Computed values

BaIn2Te4 (P4/nbm, No. 125)
functional: MS-PBEl
computed band gap Eg: 1.09 eV

CuPtSb (Cmce, No. 64), (001) surface, 6.4 Å thick
functional: HISS
computed band gap Eg: 0.00 eV

Au6Ag5Sn, thin (010)-oriented layer, thickness ≈ 9 Å, indexed as {11-20} in the underlying hexagonal cell
functional: DFT-PBEsol
computed band gap Eg: 0.00 eV

GdMn2Si2 (I4/mmm)
functional: optPBE-vdW
computed band gap Eg: 0.00 eV

TaNi6Cu5 (P2/m, No. 10), (001) surface, 18.4 Å thick
functional: HSEsol
computed band gap Eg: 0.00 eV

V5RhPt4 (P4/mmm, No. 123), (110) surface, 5.7 Å thick
functional: DFT-PBEsol
computed band gap Eg: 0.00 eV

MnPdS2 (R-3m, No. 166), (10-10) surface, 4.5 Å thick
functional: PBEsol+DMFT
computed band gap Eg: 0.00 eV

ZrSnS4 (C2/m, No. 12)
functional: DFT (LDA)
computed band gap Eg: 0.80 eV

Ru2OsP12 (P1, No. 1)
functional: DFT-PBEsol
computed band gap Eg: 1.07 eV

Mg2Sc2Zr (I4/mmm, No. 139)
functional: v2-sregTM
computed band gap Eg: 0.00 eV

Ta3Al2 (P4/mbm), (100) surface, 10.4 Å film
functional: WC
computed band gap Eg: 0.00 eV

LaCrS3 (Pnma, No. 62), (010) surface, 7.5 Å thick
functional: HSEsol
computed band gap Eg: 1.16 eV

BaCd (Pm-3m, No. 221)
functional: DFT (LDA)
computed band gap Eg: 0.00 eV

Pb5SnTe6 (C2/m, No. 12), (010) surface, 6.8 Å thick
functional: DFT (r2SCAN)
computed band gap Eg: 0.00 eV

VPd5 (Cmmm)
functional: PBEsol+DMFT
computed band gap Eg: 0.00 eV

Cu3O2F2 (P2_1/c, No. 14), (010) surface, 9.0 Å thick
functional: hybrid DFT (HSE06)
computed band gap Eg: 2.97 eV

Sr3SiO (Pnma)
functional: hybrid DFT (HSE06)
computed band gap Eg: 0.78 eV
measured: optical gap 0.84 eV (from a Tauc plot for a direct gap, at room temperature, by diffuse reflectance, on a pressed powder)

SnGeSTe (Pm), sheet, 1 layer
functional: HISS
computed band gap Eg: 0.85 eV

Hf5Ga (Cmmm, No. 65), (010) surface, 13.1 Å thick
functional: hybrid DFT (HSE06)
computed band gap Eg: 0.00 eV

Ir7NiSnGe3 (Cm)
functional: HSEsol
computed band gap Eg: 0.00 eV

TaSn2SSe5 (Cm)
functional: HSE12
computed band gap Eg: 0.00 eV

LaZrCu (Cmcm, No. 63), (001) surface, 9.9 Å thick
functional: hybrid DFT (HSE06)
computed band gap Eg: 0.00 eV

Y2ScAlO6 (R-3, No. 148), (11-20) surface, 8.2 Å thick
functional: DFT-PBEsol
computed band gap Eg: 3.68 eV

A15 V3As (Pm-3n)
functional: optB88-vdW
computed band gap Eg: 0.00 eV
measured: band gap 0 eV (A15, a metal, no gap)

TiNb7 (I4/mmm, No. 139), (100) surface, 6.9 Å thick
functional: r2SCAN+SOC
computed band gap Eg: 0.00 eV
measured: bulk Nb0.875Ti0.125 (alloy, Im-3m): band gap 0 eV (a metal, no gap)

CsPdBr3 (C2/m, No. 12), (010) surface, 10.7 Å thick
functional: HSE12+SOC
computed band gap Eg: 3.31 eV

Nb2Te3 (C2/m, No. 12), (100) surface, 18.6 Å thick
functional: hybrid DFT (HSE06)
computed band gap Eg: 0.00 eV

HfZrVN3 (Imm2, No. 44)
functional: hybrid DFT (HSE06)
computed band gap Eg: 0.00 eV

NiCuAl3 (R3m), (11-20) surface, 5.5 Å film
functional: HISS
computed band gap Eg: 0.00 eV

Zn2VO4 (C2/m, No. 12), (100) surface, 10.2 Å thick
functional: hybrid DFT (HSE06)
computed band gap Eg: 2.98 eV

CsPb2Cl5 (Immm, No. 71)
functional: r2SCAN+rVV10
computed band gap Eg: 3.70 eV
measured: CsPb2Cl5 (tetragonal layered, I4/mcm): optical gap 4.27 eV (optical absorption)

B2NP (R3m, No. 160), (11-20) surface, 5.8 Å thick
functional: hybrid DFT (HSE06)
computed band gap Eg: 1.63 eV